Q: What does DFT-r2SCAN give for ordered Ta8CuAuAl0.5Ga1.5 (I422) (at 4.5 GPa)?
A: The unit-cell edge length a is 8.892 Å, the lattice parameter c is 10.10 Å, the crystal density is 15.19 g/cm^3, the average nearest-neighbour interatomic distance is 2.595 Å, the shortest Al–neighbor distance in the first coordination shell is 2.500 Å and the distance from aluminum to the furthest atom in its first coordination sphere is 2.676 Å.

Q: What does r2SCAN+rVV10 give for SrB2O3F2 (P31m)?
A: The atomic volume is 10 Å3/atom.

Q: What does DFT-r2SCAN give for Ag3Cu3Sn2 (R3m)?
A: The unit-cell edge length a is 4.535 Å, the lattice parameter c is 22.28 Å, the crystal density is 9.435 g/cm^3 and the average nearest-neighbour interatomic distance is 2.724 Å.

Q: What does DFT-HSE06 give for Cs3Rb2CuBiSb (R3m) (at 2 GPa)?
A: The unit-cell edge length a is 6.177 Å, the lattice parameter c is 28.50 Å, the crystal density is 5.099 g/cm^3, the average nearest-neighbour interatomic distance is 3.238 Å, the shortest Bi–neighbor distance in the first coordination shell is 2.562 Å and the distance from bismuth to the furthest atom in its first coordination sphere is 2.562 Å.

Task: estimate the DFT-r2SCAN result for ordered Mg0.25Cd0.75Te (P21/m).
Answer: DOS within ~0.4 eV of E_F 0.175 states/eV per atom

Task: estimate the DFT-HSE06 result for Mg3Zn3Se4Te2 (P3m1).
Answer: calculated direct gap E_g,dir 1.682 eV and harmonic mean of the directional hole effective masses 0.453 m₀

Task: estimate the SG4 result for RbAlBiH (P3m1).
Answer: CBM effective mass 0.05 m₀

Q: What does DFT (LDA) give for Co4PdCu (P-6)?
A: The magnetic moment is 1.1 μB/atom.

Q: What does PBEsol+DMFT give for Hf5FeZn4 (P4/mmm)?
A: The largest persistent d-electron local moment in the paramagnet is 0.548 μB, the maximum equal-time d-shell moment is 1.748 μB and the QP mass enhancement is 1.320.

Task: estimate the DFT-PBEsol result for Rb2CoF6 (Fm-3m) (-2.4% uniaxial strain along [001]) (remark: doubtful).
Answer: atomic volume 16 Å3/atom
Experiment gives unstrained Rb2CoF6 (Fm-3m) a volume of 16.82 Å³/atom (diffraction).

Task: estimate the DFT-r2SCAN result for Ag3SbO4 (P-43n).
Answer: atomic volume 15 Å3/atom

Q: What does DFT-HSE06 give for Eu4Sb2O (I4/mmm) (+0.8% biaxial strain in the (001) plane)?
A: The magnetic moment is 4.0 μB/atom.